Calculated properties

When an ultrathin sheet of ZrS2 (at the lattice parameters of TiS2) is calculated with HSE06, the calculated minimum direct energy gap is 1.914 eV.
When ReO3-type WO3 (-3% equibiaxial strain in (110)) is calculated with GW (G₀W₀@PBE), the calculated minimum direct energy gap is 1.892 eV. When unstrained WO3 (P21/c) is measured, the smallest direct gap is 3.5 eV (direct optical gap, photoelectrochemical).
We ran PBE+D3(BJ) on rhombohedral ordered In0.4Ga0.2Al0.4N in #160 (+1.2% equibiaxial strain in (0001)) and found that its calculated minimum direct energy gap is 0.899 eV.
When orthorhombic ordered Mg0.5Zn0.5Se0.25Te0.75 in #42 is calculated with PBE, the calculated minimum direct energy gap is 1.513 eV.
When monoclinic HgSiO3 in #12 (pressure: 6 GPa) is calculated with PBE0@PBE, the calculated minimum direct energy gap is 2.760 eV.
We ran HSE06 on a sheet of ScBiSe2Te and found that its calculated minimum direct energy gap is 1.243 eV.
When monoclinic MgCd4ZnTe6 in #8 is calculated with PBE+D3, the calculated minimum direct energy gap is 0.922 eV.
When chalcopyrite MgSiN2 in I-42d (-1.6% uniaxial strain along [001]) is calculated with HSE06, the calculated minimum direct energy gap is 4.922 eV. As measured, MgSiN2 (Pna21) has a smallest direct gap of 6.35 eV (film, optical transmittance).
We ran GW (G₀W₀@PBE) on trigonal ordered Sn0.5Si0.5C in #156 and found that its calculated minimum direct energy gap is 2.577 eV.
When ScGa2AlN4 in P3m1 (at 16 GPa) is calculated with r2SCAN, the calculated minimum direct energy gap is 3.492 eV.
When zinc-blende AlSb is calculated with GW (G₀W₀@PBE), the calculated minimum direct energy gap is 2.027 eV. In experiments on it, the smallest direct gap is 2.3 eV.
We ran PBE on TeSnO4 in Cmmm and found that its calculated minimum direct energy gap is 1.798 eV.